First-principles data

* Ga2Mg2Sr [I4/mmm, tetragonal]: r2SCAN mean atomic volume 24.0 Å3/atom
* WUB4 [Cmmm, orthorhombic]: r2SCAN mean atomic volume 10.6 Å3/atom
* CuRb2ICl3 [Aea2, orthorhombic]: r2SCAN+U+rVV10 mean atomic volume 30.6 Å3/atom
* NaRb2SbCl6 [Fm-3m, cubic]: r2SCAN+rVV10 mean atomic volume 29.6 Å3/atom
* ZnPdHfMg [F-43m, cubic]: r2SCAN mean atomic volume 17.0 Å3/atom
* ThCuBaS4 [P2_1/m, monoclinic]: r2SCAN mean atomic volume 23.5 Å3/atom
* PuCl5F [Imm2, orthorhombic]: r2SCAN+rVV10 mean atomic volume 29.2 Å3/atom
* UCeBa2S6 [P2_1/c, monoclinic]: r2SCAN+rVV10 mean atomic volume 28.3 Å3/atom
* Au8Ni4Ca [I4/mmm, tetragonal]: r2SCAN mean atomic volume 16.3 Å3/atom
* rhombohedral tricalcium silicate [R3m, rhombohedral]: r2SCAN mean atomic volume 13.8 Å3/atom; vs measured: volume 13.10 Å³/atom (diffraction)
* Ba2Cd2As3 [C2/m]: r2SCAN+rVV10 mean atomic volume 28.6 Å3/atom; vs measured: volume 28.50 Å³/atom (170 K, diffraction)
* Ti3Ba3O8 [P-1, triclinic]: r2SCAN+U mean atomic volume 14.2 Å3/atom